Calculated properties

1. MnRhNi6 (Fmmm): MACE-MPA-0 (machine-learned potential) lowest optical phonon frequency at Γ (imaginary shown as negative) 121.9 cm⁻¹
2. SnPbCd6Se6Te2 (Pm): DFT (r2SCAN) (remark: doubtful: it includes the strain energy of another functional's geometry) formation energy per atom -0.55 eV per atom
3. RhNi6Cu (P4/mmm): DFT (PBEsol) electronic density of states near the Fermi level (within about 0.2 eV) 1.329 states/eV per atom, spin polarisation in the vicinity of the Fermi level -49.96 %, largest atomic spin magnetic moment 0.729 μ_B
4. Mg4TiSnO8 (P-1), (001)-plane biaxial strain: -0.5%: DFT (PBEsol) conduction-band effective mass 0.90 mₑ
5. MnFe2PtPd2 (P4mm): PBEsol+DMFT maximum dynamically screened moment of a d shell in the paramagnetic state 3.796 μ_B, largest instantaneous d-shell moment m_inst 3.916 μ_B
6. NbTa5Mo6 (Immm), pressurized to 6 GPa: HSE12s calculated band gap E_g 0.00 eV
7. IrCoSi4 (R-3m): MACE-MPA-0 (machine-learned potential) (remark: without LO-TO splitting) maximum zone-center phonon frequency (no LO-TO splitting) 355 cm⁻¹
8. CoAu5 (Cmmm): EAM (force field) (remark: not the ground state) mean atomic volume 16.0 A^3/atom
9. KMnNiF6 (Imma): PBE+U formation energy per atom -2.72 eV per atom
10. AgCuInTe3 (Cm): MACE-MPA-0 (machine-learned potential) (remark: without LO-TO splitting) maximum zone-center phonon frequency (no LO-TO splitting) 164 cm⁻¹
11. Rb3K2CuAsP (R-3m), R-3m site ordering, fraction of unlike pairs = 100%: DFT (PBEsol) mean atomic volume 31.0 A^3/atom
12. FeCo5Ga2 (I4/mmm), uniaxially strained by +2% along [100]: PBEsol+DMFT maximum dynamically screened moment of a d shell in the paramagnetic state 2.528 μ_B, largest instantaneous d-shell moment m_inst 2.756 μ_B
13. IrMn3Ag2 (Pm): PET-OMat-S (machine-learned potential) (remark: doubtful) formation energy per atom 0.23 eV per atom
14. ordered Mg0.25Cd0.75Te (P-4m2): TASK directionally averaged hole effective mass (harmonic mean) 0.339 mₑ
15. K3AlF6 (I4/mmm): rSCAN (remark: doubtful) directionally averaged hole effective mass (harmonic mean) 6.486 mₑ
16. LuSe5 (Cmcm): v2-sregTM electronic density of states near the Fermi level (within about 0.4 eV) 0.478 states/eV per atom
17. stannite-type Cu2MnGeSe4: PET-OMat-S (machine-learned potential) elastic constant C44 30.03 GPa, VRH Poisson's ratio 0.329, polycrystalline P-wave velocity 4.107 km/s, v_t (polycrystal) 2.071 km/s, Debye temperature (elastic) 243.8 K
18. W2N3 (P63/mmc), at 4.5 GPa: r2SCAN+D3(BJ) mean atomic volume 10.7 A^3/atom
19. Ba4Ta2O9 (P63/m), at 4 GPa: DFT (r2SCAN) (remark: doubtful) directionally averaged hole effective mass (harmonic mean) 2.552 mₑ
20. TaVSi2As2 (P4mm): PBEsol+DMFT maximum dynamically screened moment of a d shell in the paramagnetic state 0.080 μ_B, largest instantaneous d-shell moment m_inst 1.799 μ_B, quasi-particle mass in units of the bare band mass 1.099
21. Ti3SbO2 (P-3m1), at 6 GPa: r2SCAN+SOC mean atomic volume 12.4 A^3/atom
22. LaCoAl4 (Cmcm): WC electronic density of states near the Fermi level (within about 0.4 eV) 0.459 states/eV per atom
23. Ge2H8N2 (P21/c), pressurized to 2 GPa: DD-r2SCANH calculated band gap E_g 5.42 eV
24. HfTiS4 (C2/m): r2SCAN+D3(BJ) average distance from the S site to its 3 nearest neighbors 2.478 Å
25. Rn (P63/mmc): HSEsol conduction-band effective mass 0.37 mₑ
26. Co2B (I4/mcm): DFT (PBEsol) electronic density of states near the Fermi level (within about 0.2 eV) 1.047 states/eV per atom, spin polarisation in the vicinity of the Fermi level -49.25 %, largest atomic spin magnetic moment 0.950 μ_B; vs experiment: ordered moment 0.76 μB (tetragonal I4/mcm, for Co, magnetization)
27. triclinic double perovskite Sr2MgMoO6: PBE0 calculated minimum direct energy gap 4.344 eV, median optical transition energy 10.21 eV; vs experiment: optical gap 2.7 eV (at room temperature, from the onset of optical absorption)
28. FeGa5 (I4/mcm): PET-OMat-S (machine-learned potential) elastic constant C44 21.73 GPa, VRH Poisson's ratio 0.305, polycrystalline P-wave velocity 4.286 km/s, v_t (polycrystal) 2.268 km/s, Debye temperature (elastic) 297.8 K
29. pyrite-type ZnO2, uniaxially strained by +3% along [110]: DD-PBE0 calculated minimum direct energy gap 5.018 eV, median optical transition energy 12.47 eV
30. Ca2Nb2O7 (C2/m), (001)-plane biaxial strain: +1%: MACE-MPA-0 (machine-learned potential) elastic strain energy 0.944 meV atom⁻¹, average of the two in-plane principal stresses (tension taken as positive) 0.894 GPa
31. FrKLuAgCl6 (F-43m): hybrid DFT (HSE06) calculated band gap E_g 5.03 eV
32. ordered Zr0.5Ti0.5O2 (Pmmm), uniaxially strained by -1.2% along [010]: DFT (r2SCAN) mean atomic volume 11.6 A^3/atom